DFT results

[r2SCAN+D3(BJ)] ZrTiCl8 in P2, +0.5% biaxial strain in the (001) plane: V/N = 26.1 Å3/atom
[PET-OMat-S (machine-learned potential)] AuTe₂Cl in Cmcm: V/N = 28.3 Å3/atom [measured: volume = 26.16 Å³/atom (diffraction)]
[DFT-PBEsol] Pd₃Pb₂S₂ in R3̄m: V/N = 20.1 Å3/atom
[GFN1-xTB (tight binding)] B₄P₂AsSb in Cm: V/N = 13.3 Å3/atom